Computed values

At the PET-OMat-S (machine-learned potential) level, IrAuCu4 (Pmmm) shows an E_f of 0.06 eV/atom. At the LDA level, C10H10Cl2HgN6O2 (P-1) (under 0.5 GPa) shows a computed E_gap of 2.17 eV. According to SevenNet-l3i5+D3(BJ) (machine-learned potential), Au5FCl4 (I4/mmm) has an E_f of 0.06 eV/atom. At the r²SCAN level, ε-iron monosilicide (P213) (-4.5% biaxial strain parallel to (110), zero out-of-plane strain) shows an energy difference ΔE with respect to the unstrained lattice of 94.86 meV atom⁻¹ and a half-trace of the in-plane stress tensor (compression negative) of -35.29 GPa. According to GGA-PBEsol, SrTaBiO6 (P312) has a mean atomic volume of 15.2 A^3/atom. At the rVV10 level, C6H14N4O4Te2 (P-1) shows a computed minimum direct band gap of 1.503 eV. According to GGA-PBEsol, Ta3Sb4 (I4/mmm) has a mean atomic volume of 20.4 A^3/atom. According to LDA, ZnGaAlS4 (I-4) has an electron effective mass m* of 0.26 m₀. According to HSEsol, Ta4Co7Ag (R-3m) (-3% uniaxial strain along [1-100]) has a computed E_gap of 0.00 eV. At the rev-vdW-DF2 level, Sn2AlTaO6 (R-3) (at the lattice parameters of Ge2AlTaO6) shows a mh* (harmonic average over directions) of 0.402 m₀. According to PET-OMat-S (machine-learned potential), PbSn4S5 (R-3m) (uniaxially strained by -1.2% along [0001]) has an energy difference ΔE with respect to the unstrained lattice of 0.430 meV atom⁻¹ and a stress along the uniaxial loading direction (positive for tension) of -0.448 GPa. According to r²SCAN, HgPd2Ag (Fm-3m) has a mean atomic volume of 16.8 A^3/atom. According to SCAN+rVV10, LiGe2 (R-3m) (uniaxial strain ∥ [0001]: +3%, transverse dimensions constant) has a computed E_gap of 0.00 eV. According to HSE, PdSiS (Pca21) has a mean atomic volume of 16.1 A^3/atom. According to HSE, Sr4SbAsBr2 (P21/m) has a computed minimum direct band gap of 1.585 eV. At the HSE level, AuRhO2 (R-3m) (remark: doubtful: two programs disagree under PBEsol) shows an index of refraction at 193 nm of 1.749. According to PET-OMat-S (machine-learned potential), Zr4PdNi (I422) has a C11 of 149.0 GPa, a C12 of 115.4 GPa, a C13 of 84.89 GPa, a C33 of 162.5 GPa and a C44 of 29.09 GPa. At the mBEEF level, Pt2Cu3Al5 (P4/mmm) shows an average DOS within approximately ±0.2 eV of the Fermi level of 0.256 states/eV per atom. At the r²SCAN level, orthorhombic tritantalum pentanitride ((100) in-plane biaxial strain of +0.5%) shows a first-shell N bond distance (max.) of 2.272 Å and a lattice strain Δd/d0 of the (100) planes of -0.471 %. At the GGA-PBEsol level, Cd7S2Se2Te3 (R3m) shows a mean atomic volume of 29.7 A^3/atom. At the SevenNet-0+D3(BJ) (machine-learned potential) level, C4H2N2O4 (P21/c) (under 4.5 GPa) (remark: without LO-TO splitting) shows a highest-frequency Γ mode without LO–TO splitting of 2991 cm-1. At the HSE level, infinite-layer YNiO2 (P4/mmm) (remark: doubtful) shows a C44 of 25.63 GPa, a largest local spin magnetic moment μ_spin of 0.964 μ_B, a Poisson's ratio (Voigt–Reuss–Hill average) of 0.322, a longitudinal wave velocity of the polycrystalline aggregate of 6.268 km s⁻¹, an isotropic aggregate VS of 3.211 km s⁻¹ and a θD from elastic constants of 473.2 K. According to r²SCAN, pyrite-type titanium(IV) oxide has a mh* (harmonic average over directions) of 0.800 m₀ and a 50th-percentile optical transition energy of 4.550 eV. In the lab, TiO2 (anatase, I41/amd) shows a hole mass of 0.8 m_e. According to SevenNet-l3i5 (machine-learned potential), CoFeAl (I4mm) (remark: doubtful: it relaxed to a cell whose proportions differ from the given one's by over 8%) has a bulk modulus B of 147 GPa. According to LAK, Ti2MoNi (Fm-3m) has an average DOS within approximately ±0.2 eV of the Fermi level of 0.456 states/eV per atom and a Fermi velocity averaged over the Fermi surface of 3.547 10⁵ m/s. At the GGA-PBEsol level, dimercury diiodide (F-43m) (under 0.5 GPa) shows a computed E_gap of 0.00 eV. Experiment gives HgI (I4/mmm) a band gap of 2.37 eV (at 300 K, by optical absorption, on a single crystal). According to MACE-MPA-0 (machine-learned potential), Ba2NiZn3Si2 (P3m1) has a lowest zone-centre optic mode frequency (negative when imaginary) of 47.23 cm-1. At the PET-OMat-S (machine-learned potential) level, LaGa2 (P6/mmm) (-2% uniaxial strain along [1-100]) shows a lowest zone-centre optic mode frequency (negative when imaginary) of 52.86 cm-1. According to HSE, platinous oxide (P63mc) (remark: doubtful: it includes the strain energy of another functional's geometry) has a relative total energy (P42/m phase taken as zero) of 754.9 meV atom⁻¹. At the HSE level, Hf3ZrO8 (P-4m2) shows a computed E_gap of 6.08 eV. At the GGA-PBEsol level, TiVN2 (R-3m) shows a mean atomic volume of 8.9 A^3/atom. According to LDA, Cd5Zn2Te7 (R3m) has an electron effective mass m* of 0.05 m₀.